Calculated properties

compound & space group & case & theory & remark & result & experiment \\
\hline
titanium aluminide (TiAl) & P-6m2 & at 8 GPa & RPBE & - & cell volume per atom 15.9 A^3/atom & - \\
Bi3SbSeTe5 & Cm & - & PET-OMAD-S (machine-learned potential) & - & formation energy per atom -0.22 eV/atom & - \\
HgMg3S4 & Cm & - & SevenNet-0 (machine-learned potential) & - & cell volume per atom 24.1 A^3/atom & - \\
cubic cadmium sulphide & F-43m & - & hybrid DFT (HSE06) & - & computed direct band gap 2.142 eV & band gap = 2.41 eV (cubic) \\
KScHf2O6 & Amm2 & - & DFT-PBEsol & - & hole effective mass (harmonic mean over directions) 1.753 m0 & - \\
ZrSiC2 & P3m1 & P3m1 configuration, 38% heteroatomic pairs & DFT-PBE & doubtful: the gap is so narrow that the bands may be inverted & hole effective mass (harmonic mean over directions) 0.265 m0 & - \\
AgAlSSe & Cc & - & DFT-PBEsol & - & hole effective mass (harmonic mean over directions) 0.437 m0 & - \\
Cs2MnS2 & Ibam & -2% strain applied along the [001] axis & DFT-PBE & - & cell volume per atom 33.7 A^3/atom & unstrained Cs2MnS2 (Ibam): volume = 33.54 Å³/atom (diffraction) \\
HfTa2Ge6 & C222 & biaxially strained by -3% in the (100) plane & DFT (r2SCAN) & - & longest Hf–X distance (X = first-shell neighbor) 2.873 Å; (100) out-of-plane strain 1.420 % & - \\
Bi2RuAlO6 & P4/mmm & - & SevenNet-0 (machine-learned potential) & without LO-TO splitting & maximum zone-center phonon frequency (no LO-TO splitting) 664 cm⁻¹ & - \\
TaWSe4 & P-6m2 & - & rev-vdW-DF2 & - & density of electronic states g(E) within roughly 0.2 eV on either side of the Fermi level 0.434 states/eV per atom & - \\
B2 IrAl & Pm-3m & - & DFT-PBEsol & - & bulk modulus B 250 GPa & - \\
AgIn & P-6m2 & biaxially strained by +3% in the (0001) plane & PET-OMat-S (machine-learned potential) & - & frequency of the lowest Γ-point optical mode (negative values denote imaginary frequencies) 70.37 cm⁻¹ & - \\
GeBiSbS4 & Cm & - & DFT (r2SCAN) & - & computed direct band gap 0.340 eV & - \\
HfGe2Si3N8 & C2 & -3% biaxial strain in the (001) plane, other dimensions held & rSCAN & - & effective mass of electrons 0.52 m0 & - \\
Nb2W2S5TeSe2 & Pm & shear strain of +2.25% between the [010] and [100] directions & r²SCAN+D3(BJ) & - & density of electronic states g(E) within roughly 0.4 eV on either side of the Fermi level 0.315 states/eV per atom; strain energy E_s 2.177 meV atom⁻¹; τ_shear 1.480 GPa & - \\
TiMo2ReS8 & Imm2 & +0.5% strain applied along the [100] axis & GFN1-xTB (tight binding) & doubtful: it relaxed to a cell whose proportions differ from the given one's by over 8% & cell volume per atom 17.1 A^3/atom & - \\
lead(II) chloride (PbCl2) & Fm-3m & +1.5% strain applied along the [110] axis & DFT (r2SCAN) & - & computed E_g 3.83 eV & PbCl2 (Pnma): band gap = 4.86 eV (probably a direct gap, at an unstated temperature, from optical spectra, on microcrystals embedded in NaCl) \\
KCoF3 & P4/mmm & - & hybrid DFT (HSE06) & - & highest spin moment of any atom 2.775 Bohr magnetons & ordered moment = 3.33 μB (powder, for Co, neutron diffraction) \\
Ge2CO2 & I-4m2 & - & PBE+D3(BJ) & - & computed direct band gap 1.425 eV & - \\
Ga5AlN6 & Cm & - & HSE06@PBE & - & computed direct band gap 3.310 eV & - \\
ZnWO3 & R-3c & +1.5% uniaxial strain along [11-20], other dimensions held & DFT-PBEsol & - & density of electronic states g(E) within roughly 0.2 eV on either side of the Fermi level 0.415 states/eV per atom; strain energy E_s 2.394 meV atom⁻¹; σ_uniaxial (tensile > 0) 6.153 GPa & - \\
wolframite-type GaTaO4 & P2/c & - & MACE-MPA-0 (machine-learned potential) & - & formation energy per atom -2.60 eV/atom & - \\
cesium silver antimony chloride (Cs2AgSbCl6) & P4/mmm & P4/mmm configuration, 67% heteroatomic pairs & PET-MAD-S 1.6+D3(BJ) (machine-learned potential) & - & cell volume per atom 30.4 A^3/atom & Cs2AgSbCl6 (Fm-3m): volume = 30.32 Å³/atom (213 K, diffraction) \\
LaYNb2O8 & P2 & biaxially strained by +0.75% in the (100) plane & DFT (r2SCAN) & - & hole effective mass (harmonic mean over directions) 1.978 m0; strain energy E_s 0.952 meV atom⁻¹; mean in-plane stress σ_∥ (positive = tensile) 1.828 GPa & - \\
Mg3ZnO4 & R-3m & - & DFT-PBE & - & formation energy per atom -2.34 eV/atom & - \\
indium(III) arsenate (InAsO4) & P3_121 & constrained to the InPO4 lattice & MS2 & - & effective mass of electrons 0.34 m0 & - \\
lutetium tantalate (LuTaO4) & Cmmm & - & DFT-PBE & - & bulk modulus B 183 GPa & - \\
Sc2AlN3 & C2/c & +0.5% biaxial strain in the (100) plane & DFT-PBEsol & - & cell volume per atom 10.4 A^3/atom & - \\
TaReS2Te2 & P3m1 & - & r²SCAN+D3(BJ) & - & density 8.611 g/cm^3; mean nearest-neighbour distance 2.535 Å; cell length a 3.459 Å; lattice parameter c 12.78 Å; mean Re-site bond distance (CN = 6) 2.547 Å & - \\
antiperovskite Co3SnC & Pm-3m & no spin & DFT-PBEsol & - & cell volume per atom 10.9 A^3/atom & - \\
MgPbO2 & P4/nmm & - & DFT-PBE & - & cell volume per atom 15.4 A^3/atom & - \\